{"compound": "MgCdSn2P4", "space_group": "I-4", "system": "biaxially strained by +3% in the (001) plane, cell otherwise fixed", "method": "PET-OMat-S (machine-learned potential)", "energy relative to the unstrained cell [meV/atom]": 16.28, "mean in-plane stress, positive in tension [GPa]": 3.137}
{"compound": "TiNiCuAl", "space_group": "P4mm", "system": "-1.2% biaxial strain in the (001) plane", "method": "EAM (force field)", "remark": "doubtful: it relaxed to a cell whose proportions differ from the given one's by over 8%", "volume [Å³ per atom]": 14.4}
{"compound": "WMo3S6Se2", "space_group": "Pmm2", "method": "PET-MAD-S 1.6+D3(BJ) (machine-learned potential)", "formation energy [eV per atom]": -0.97}
{"compound": "Au3In2Sn", "space_group": "C2/m", "method": "PW91", "density of states within about 0.2 eV of the Fermi level [states/eV per atom]": 0.287}
{"compound": "CsRb2Ni2F9", "space_group": "P6_3/mmc", "method": "PBE+U", "formation energy [eV per atom]": -2.46}
{"compound": "CaLaPd4Ge4", "space_group": "C2/m", "system": "+1.5% uniaxial strain along [010]", "method": "PBEsol", "longest distance from Ge to its first shell of neighbours [Å]": 2.545, "mean transverse strain [%]": -0.457}
{"compound": "Pb2HfTiO6", "space_group": "P4mm", "system": "(001) plane strained biaxially by +3%", "method": "LDA", "computed band gap [eV]": 2.33}
{"compound": "W3MoS8", "space_group": "P-6m2", "system": "under uniaxial strain of +0.5% in the [1-100] direction", "method": "CHGNet 0.3.0+D3(BJ) (machine-learned potential)", "volume [Å³ per atom]": 17.7}
{"compound": "Ba3GaPO7", "space_group": "P6_3mc", "method": "PBE", "hole mass (harmonic mean over directions) [m_e]": 5.947}
{"compound": "ZnCdV2O7", "space_group": "C2", "system": "C2 atomic arrangement with 33% mixed pairs", "method": "PBE", "remark": "doubtful", "volume [Å³ per atom]": 13.9}
{"compound": "PtNiSi2", "space_group": "P21", "method": "TPSS", "density of states within about 0.4 eV of the Fermi level [states/eV per atom]": 0.281}
{"compound": "In4PAsSb2", "space_group": "R3m", "method": "r2SCAN", "remark": "doubtful", "density of states within about 0.2 eV of the Fermi level [states/eV per atom]": 0.029}
{"compound": "rutile SnO2", "space_group": "P42/mnm", "experiment": "bulk modulus 218 GPa (rutile, K' assumed 7)", "method": "CHGNet 0.3.0 (machine-learned potential)", "bulk modulus [GPa]": 148}
{"compound": "rutile TiO2", "system": "(001) plane strained biaxially by +0.5%", "experiment": "unstrained TiO2 (rutile, P42/mnm): static permittivity 114 (pigment)", "method": "r2SCAN", "static dielectric constant": 751.5}
{"compound": "CsTlTiBr6", "space_group": "P3m1", "method": "PBEsol", "volume [Å³ per atom]": 32.0}
{"compound": "HfNbCN", "space_group": "P3m1", "method": "PET-OMat-S (machine-learned potential)", "elastic constant C44 [GPa]": 94.06, "Poisson's ratio (Hill average)": 0.274, "longitudinal speed of sound in a polycrystal [km/s]": 6.354, "transverse speed of sound in a polycrystal [km/s]": 3.548, "elastic Debye temperature [K]": 519.5}
{"compound": "CsRbLiInCl6", "space_group": "F-43m", "method": "PBEsol", "formation energy [eV per atom]": -1.72}
{"compound": "rock-salt LaAs", "space_group": "Fm-3m", "system": "+1% uniaxial strain along [111], other dimensions held", "method": "PET-OMAD-S (machine-learned potential)", "remark": "without LO-TO splitting", "highest zone-center phonon frequency [cm⁻¹]": 110}
{"compound": "CdZn3O4", "system": "2D slab", "method": "PBEsol", "mean distance to the nearest neighbour [Å]": 1.980, "height between the outermost atoms [Å]": 1.249, "lattice constant a [Å]": 4.084, "lattice constant b [Å]": 7.564, "mean distance from the Zn site to its 4 nearest neighbours [Å]": 2.027}
{"compound": "CaCdZn10", "space_group": "P6/mmm", "system": "uniaxial [11-20] strain of +3.6%, laterally clamped", "method": "PBE", "remark": "doubtful", "energy relative to the unstrained cell [meV/atom]": 3.513}
{"compound": "FeNi3ZnAl3", "space_group": "P4mm", "method": "WC", "formation energy [eV per atom]": -0.48}
{"compound": "HfO2", "space_group": "Pca21", "experiment": "HfO2 (P21/c): highest zone-centre phonon 773 cm⁻¹ (Raman scattering)", "method": "PBE", "remark": "without LO-TO splitting", "highest zone-center phonon frequency [cm⁻¹]": 720}
{"compound": "V3GaO6", "space_group": "R3", "method": "PW91", "remark": "doubtful: it includes the strain energy of another functional's geometry", "formation energy [eV per atom]": -1.93}
{"compound": "HfZr3N4", "space_group": "P4/mmm", "system": "(001) plane strained biaxially by -1.2%", "method": "PET-MAD-S 1.6 (machine-learned potential)", "energy relative to the unstrained cell [meV/atom]": 6.097, "mean in-plane stress, positive in tension [GPa]": -6.981}
{"compound": "Zr2S3Se", "system": "2D slab", "method": "PBEsol", "electron affinity [eV]": 5.34}
{"compound": "LaYAl2O6", "space_group": "R32", "method": "PBEsol", "lowest optical phonon at the zone centre (negative if imaginary) [cm⁻¹]": -87.80, "mean electronic relative permittivity": 4.498, "long-wavelength refractive index (mean over directions)": 2.121, "birefringence (extraordinary less ordinary index)": -0.038}
{"compound": "TaVO5", "space_group": "Pmm2", "experiment": "TaVO5 (Pnma): volume 16.19 Å³/atom (diffraction)", "method": "r2SCAN", "volume [Å³ per atom]": 13.0}
{"compound": "AsTaO4", "space_group": "Cmmm", "method": "LDA", "hole mass (harmonic mean over directions) [m_e]": 1.729}
{"compound": "TaVN2", "space_group": "P-6m2", "system": "(10-10) plane strained biaxially by +2.4%", "method": "PBE", "remark": "doubtful", "density of states within about 0.2 eV of the Fermi level [states/eV per atom]": 0.076, "energy relative to the unstrained cell [meV/atom]": 25.29}
{"compound": "WMo", "space_group": "R-3m", "method": "WC", "density of states within about 0.2 eV of the Fermi level [states/eV per atom]": 0.754, "mean Fermi velocity [10⁵ m/s]": 6.898}
{"compound": "NaAsSeTe", "space_group": "P3m1", "method": "PBEsol", "density [g/cm³]": 3.831, "mean distance to the nearest neighbour [Å]": 2.648, "lattice constant a [Å]": 4.613, "lattice constant c [Å]": 7.162, "mean distance from the As site to its 4 nearest neighbours [Å]": 2.655}
{"compound": "B2NP", "space_group": "P-6m2", "method": "LDA", "volume [Å³ per atom]": 11.8}